When NaLi2Zr3Rh3Sn3 (Imm2) is calculated with hybrid DFT (HSE06), the mean atomic volume is 17.0 Å³/atom.

When AgCuZn4 (P4/mmm) is calculated with DFT (PBEsol), the mean atomic volume is 16.3 Å³/atom.

When CsSe2Y (P-3m1) is calculated with PET-OMAD-S+D3(BJ) (machine-learned potential), the mean atomic volume is 30.1 Å³/atom.

When Cd2Cl2P (C2/m) is calculated with DFT (r2SCAN), the mean atomic volume is 24.4 Å³/atom. In the lab, Cd2Cl2P (P21/c) shows a volume of 23.90 Å³/atom (diffraction).

We ran DFT (r2SCAN) on BaPbSn2F8 (Imm2) and found that its mean atomic volume is 18.4 Å³/atom.

We ran DFT (r2SCAN) on BeCd3S2Se2 (R3m) (+0.5% biaxial strain in the (10-10) plane) and found that its mean atomic volume is 24.2 Å³/atom.

We ran r²SCAN+SOC on RhTi4 (R-3m) and found that its mean atomic volume is 15.9 Å³/atom.

We ran DFT (r2SCAN) on BiLi2Na (R3m) and found that its mean atomic volume is 26.2 Å³/atom.